Calculated properties

compound; space group; method; result; experiment
cubic Hf3N4; I-43d; r2SCAN+rVV10; "maximum acousto-optic figure of merit M2 for longitudinal waves 2.53 10⁻¹⁵ s³/kg; largest Brillouin scattering figure of merit n⁷p²/ρv 247 10⁻⁹ m² s/kg; dn_avg/dP 2.62 10⁻³ per GPa; largest stress-optical coefficient 4.43 per TPa"; -
epsilon-In2S3; -; r2SCAN+rVV10; average volume per atom 22.1 Å3/atom; volume = 21.83 Å³/atom (diffraction)